{"compound": "MgCu3PdV3", "space_group": "No. 99", "system": "at the lattice parameters of V3PdCu3Zn", "method": "PBEsol", "mean distance to the nearest neighbour [Å]": 2.541, "mean distance from the Mg site to its 12 nearest neighbours [Å]": 2.636}
{"compound": "MoSi2-type CuHf2", "method": "PET-OMat-S (machine-learned potential)", "volume [Å³ per atom]": 18.7, "experiment": "volume 18.64 Å³/atom (diffraction)"}
{"compound": "CdMgTe2", "space_group": "No. 156", "system": "biaxial ε∥ = +1.5%, (0001) plane", "method": "HSE06@PBE", "theoretical band gap [eV]": 2.01}
{"compound": "Zn2SSe", "space_group": "P-4m2", "method": "r2SCAN", "density [g/cm³]": 4.762, "mean distance to the nearest neighbour [Å]": 2.373, "lattice constant a [Å]": 3.905, "lattice constant c [Å]": 5.530, "mean distance from the Zn site to its 4 nearest neighbours [Å]": 2.393}
{"compound": "SnSi3O8", "space_group": "Immm", "method": "PBEsol", "theoretical smallest direct gap [eV]": 3.522}
{"compound": "AlFeO3", "space_group": "No. 155", "system": "external pressure of 2 GPa", "method": "rigid-ion Morse (force field)", "volume [Å³ per atom]": 8.8, "experiment": "AlFeO3 (Pna21) at ambient pressure: volume 9.85 Å³/atom (298 K, diffraction)"}
{"compound": "Al8PAs6Sb", "space_group": "Pmm2", "method": "PBE", "remark": "doubtful", "hole mass (harmonic mean over directions) [m_e]": 0.422}
{"compound": "YSc3Sb4", "space_group": "R-3m", "method": "r2SCAN", "volume [Å³ per atom]": 26.6}
{"compound": "GeSi11", "space_group": "Cm", "method": "MACE-MPA-0 (machine-learned potential)", "energy of formation [eV per atom]": 0.00}
{"compound": "Cd2SSe", "space_group": "No. 166", "method": "SevenNet-0 (machine-learned potential)", "elastic constant C44 [GPa]": 22.17, "Poisson's ratio (Hill average)": 0.343, "longitudinal speed of sound in a polycrystal [km/s]": 3.939, "transverse speed of sound in a polycrystal [km/s]": 1.927, "elastic Debye temperature [K]": 228.9}
{"compound": "AuCu3-type In3Sc", "method": "MACE-MPA-0 (machine-learned potential)", "shear modulus (Hill average) [GPa]": 25.28, "Young's modulus (Hill average) [GPa]": 66.02, "elastic constant C11 [GPa]": 83.87, "elastic constant C12 [GPa]": 43.05, "elastic constant C44 [GPa]": 29.17, "Poisson's ratio (Hill average)": 0.306}
{"compound": "Ge3Si2C", "space_group": "No. 156", "system": "biaxial ε∥ = -1%, (11-20) plane", "method": "GFN1-xTB (tight binding)", "volume [Å³ per atom]": 19.8}
{"compound": "Pt2Si3", "space_group": "No. 194", "method": "RPBE", "theoretical band gap [eV]": 0.00}
{"compound": "AlNi6Ta", "space_group": "No. 194", "method": "PBE", "volume [Å³ per atom]": 11.8}
{"compound": "CuNaH2Se2", "space_group": "No. 49", "method": "PBE", "theoretical band gap [eV]": 1.13}
{"compound": "SiC3", "space_group": "No. 44", "system": "+2% [100] uniaxial strain", "method": "HSE06@PBE", "theoretical band gap [eV]": 1.66}